formula; space group; case; functional; remark; result; experiment
Ba1 P8; P1̄; point defect As_P, Wyckoff 2i, x = 0.1, y = 0.38, z = 0.67, growth conditions giving the defect its lowest formation energy; r²SCAN with HSE06 band edges; -; defect formation energy with E_F halfway between the VBM and CBM 0.06 eV; -
zinc-blende GaAs; F-43m; As on Ga's site next to O on As's site; HSE06; shallow levels aren't counted; "highest charge state in which the defect is stable 1 e; most negative stable charge state -1 e"; -
β-Si₃N₄; P6₃/m; P_Si-Si_N; HSE06; "some electrons of P_Si–Si_N(-4) may be the host's own; P_Si–Si_N(-4) may not be converged; P_Si–Si_N can rearrange into a lower defect; the host may rearrange around P_Si–Si_N(-4)"; μ_spin(q = -4) 0 μ_B; -
Sr2PbO4-type Mn₂GeO₄; -; (101) facet, O-terminated, with O beneath; r²SCAN+U; -; perpendicular relaxation of the outermost oxygen atoms away from the slab's central plane -0.26 Å; -
Pt2 Sn3; P6₃/mmc; Al at infinite dilution; r2SCAN; "it replaces Sn; with a chemical potential of -0.13 eV for the replaced atom"; ΔH_sol (elemental solute reference) -0.93 eV; -
Cr2 Ga1 V1; Ama2; (010) facet, terminated by a half layer of Ga, with VCr beneath; r2SCAN; -; "sphere-integrated magnetic moment of the topmost vanadium atoms 2.09 μ_B; sphere-integrated magnetic moment of the topmost chromium atoms 3.25 μ_B"; -
Al1 Fe1 Mg1 O4; P4₁22; (110) facet, terminated by a half layer of Mg, with FeAlO₃ beneath, from the bulk band edges; HSE06; -; ionization potential (IP) 6.74 eV; -
Bi2 O9 Sr1 Ta2; Cmc2₁; -; r²SCAN+rVV10; -; "E_above_hull 120 meV atom⁻¹; atomisation energy per atom 6.06 eV/atom; ρ 7.35 g cm⁻³; formation energy per atom including spin-orbit coupling -2.482 eV/atom"; density = 8.801 g/cm³ (from XRD lattice parameters)
As2 Ba1 O8 Zn2; P2₁/c; point defect F_O, crystallographic site 4e at (0.44, 0.64, 0.62), synthesis conditions most favoring the defect; r²SCAN with HSE06 band edges; -; defect formation energy with E_F halfway between the VBM and CBM 0.84 eV; -
yavapaiite-type BaGe(PO4)2; C2/m; C on O's site, site 8j at 0.02 0.25 0.32, in the growth that favours it most; r²SCAN with HSE06 band edges; further charges may be stable; defect formation energy with E_F halfway between the VBM and CBM 4.64 eV; -
maricite-type AgMgVO₄; -; (110) facet, O-terminated, with O beneath; r2SCAN; -; calculated band gap energy at the crystal face 2.28 eV; -
Ba3OS2; P-3m1; (10-13) surface, ending in half a plane of O over Ba; r²SCAN+rVV10; -; surface energy 0.53 J/m²; -
Bi1 Ti1; P6₃/mmc; (101̄0) facet, Bi-terminated, with 2 Ti beneath; r2SCAN; -; perpendicular relaxation of the outermost bismuth atoms away from the slab's central plane 0.11 Å; -
S6 Sn5; C2/m; (131) facet, S6 Sn5-terminated, with S6 Sn5 beneath; r²SCAN+rVV10; -; isotropic surface stress f (tensile positive) -0.6 N/m; -
cubic Sc₂O₃; Ia3̄; point defect Cl_O; HSE06; -; "zero-phonon transition energy for hole capture by the q = 0 defect 5.07 eV; relaxation energy for hole capture in charge state 0 1.11 eV; average phonon energy for hole capture in charge state 0 62 meV; HR factor S, lower limit (h⁺ capture, charge state 0) 18.0; ΔE_b (classical, nonradiative hole capture, q = 0) 3.52 eV; emission peak energy for radiative hole capture in charge state 0 3.96 eV"; -
orthorhombic YF3; Pnma; interstitial Li, in the growth that favours it most; r²SCAN with HSE06 band edges; further charges may be stable; "defect formation energy at the valence band maximum (q = +1) -6.73 eV; defect formation energy at the valence band maximum (q = 0) 2.32 eV"; -
MoTeO6; R-3; Co on Mo's site; r²SCAN with HSE06 band edges; further charges may be stable; "unpaired electron count at charge -1 2; unpaired electron count at charge -2 1"; -
Bi2 La4 Sn1; I4̄2d; (110) facet, terminated by a half layer of La, with Bi beneath; r²SCAN+rVV10; -; isotropic surface stress f (tensile positive) 0.6 N/m; -
In1 S1; R3m; (0001) facet, S-terminated, with In beneath, from the bulk band edges; HSE06; -; electron affinity χ 4.63 eV; -
Hf1 O4 Zr1; P1̄; point defect Al_Zr; r²SCAN with HSE06 band edges; -; "ZPL of the conduction-band-to-defect transition (initial charge state 0) 4.18 eV; reorganization energy for electron capture by the q = 0 defect 1.30 eV; ⟨ħω⟩ (e⁻ capture, initial q = 0) 50 meV; lower bound on the Huang–Rhys factor S for electron capture in charge state 0 26.0; classical barrier for nonradiative electron capture in the 0 charge state 1.60 eV; vertical emission energy for radiative electron capture by the 0 state 2.88 eV"; -
Bi3 In3 Sr2; Pmmm; (001) facet, terminated by a half layer of InBi, with In beneath; r²SCAN+rVV10; -; surface energy 0.72 J/m²; -
Ba2 Co1 O7 Si2; P4̄2₁m; (001) facet, terminated by 2 Ba, with 2 O beneath; r²SCAN+U; -; perpendicular relaxation of the outermost barium atoms away from the slab's central plane -0.38 Å; -
Ag1 La1 O1 Te1; P4/nmm; point defect Va_O, defect formation energy minimized over growth conditions; r²SCAN with HSE06 band edges; further charges may be stable; defect formation energy with E_F halfway between the VBM and CBM 2.26 eV; -
ScAlGe; Cmcm; (001) surface, ending in Al over ScGe; r2SCAN; -; work function φ 4.27 eV; -
Fe1 Sb2 Sc6; P6̄2m; (101̄0) facet, Sc-terminated, with Sb beneath; r2SCAN; -; perpendicular relaxation of the outermost scandium atoms away from the slab's central plane -0.23 Å; -
columbite-type MgV₂O₆; -; point defect Al_Mg; r²SCAN with HSE06 band edges; further charges may be stable; "unpaired electron count at charge +1 0.00; unpaired electron count at charge 0 1"; -
Ge1 S1; Cmcm; -; r²SCAN+rVV10; -; average volume per atom 20.1 Å^3/atom; Ge1 S1 (Pnma): volume = 20.48 Å³/atom (diffraction)
Cd2 Se1 Te1; I4̄2d; (110) facet, Cd-terminated, with TeSe beneath; r²SCAN+rVV10; -; isotropic surface stress f (tensile positive) 0.3 N/m; -
Ca₃Ga₂Si₃O₁₂ garnet; -; neutral point defect Va_Ga, at the Ga-rich extreme; r2SCAN; -; "formation energy of the unrelaxed defect 11.68 eV; variation of the total magnetic moment 1 μ_B"; -
Ir1 Sr2; Fm3̄m; (110) facet, Ir1 Sr2-terminated, with Ir1 Sr2 beneath; r2SCAN; -; work function φ 2.83 eV; -
Al4 As1 Sb3; P4̄3m; (210) facet, terminated by a half layer of Al, with Al and SbAs beneath, from the bulk band edges; HSE06; -; electron affinity χ 3.65 eV; -
Cr1 Ga1 Se3; Cmc2₁; -; r²SCAN+rVV10; -; "overall nucleus-to-nucleus thickness of the 2D sheet 7.09 Å; interlayer distance in the bulk crystal 9.63 Å; minimum interlayer atom–atom distance 3.84 Å"; -